MgV₂O₄ [No. 88] by r2SCAN+U => atomic volume 10.7 Å3/atom; vs observed: MgV2O4 (Fd-3m): volume = 10.66 Å³/atom (diffraction)
Cs2Ti4O9 [C2/m] by r2SCAN+rVV10 => atomic volume 14.7 Å3/atom
RbPd₄Sb₁₂ [No. 204] by DFT-r2SCAN => atomic volume 25.9 Å3/atom
Al3BN4 [P1], no spin by DFT-HSE06 => atomic volume 9.7 Å3/atom
Bi₂HgO₄ [No. 12] by DFT-r2SCAN => atomic volume 17.0 Å3/atom
K2ZnSe2 [Ibam] by r2SCAN+rVV10 => atomic volume 28.7 Å3/atom
BiZn₂VO₆ [No. 2] by r2SCAN+rVV10 => atomic volume 12.8 Å3/atom
Zr₄InSn₇ [No. 119] by DFT-r2SCAN => atomic volume 23.0 Å3/atom